3R-LaCuO2, biaxial ε∥ = +3%, (11-20) plane | PET-MAD-S 1.6+D3(BJ) (machine-learned potential) | V/N: 18.3 Å3/atom; vs measured: unstrained LaCuO2 (R-3m): volume 18.10 Å³/atom (diffraction)
Ce2Ir3PdSi4 [P-4m2], at p = 10 GPa | GGA-PBEsol | V/N: 16.0 Å3/atom
MoRuCo [P63/mmc], +2.25% uniaxial strain along [1-100] | vdW-DF2 | V/N: 14.3 Å3/atom
InBPAs [Pmn21] | GGA-PBEsol | V/N: 18.7 Å3/atom
AlGa2 [I4/mmm] | GGA-PBEsol | V/N: 17.1 Å3/atom
NaBaCdSb [F-43m] | SevenNet-0 (machine-learned potential) | V/N: 33.4 Å3/atom
Ca2SiO4 [I4/mmm], at p = 16 GPa | r²SCAN | V/N: 9.8 Å3/atom; vs measured: Ca2SiO4 (P21/c) at ambient pressure: volume 12.38 Å³/atom (diffraction)
Zr6GaSi [P-6m2] | TM | V/N: 19.9 Å3/atom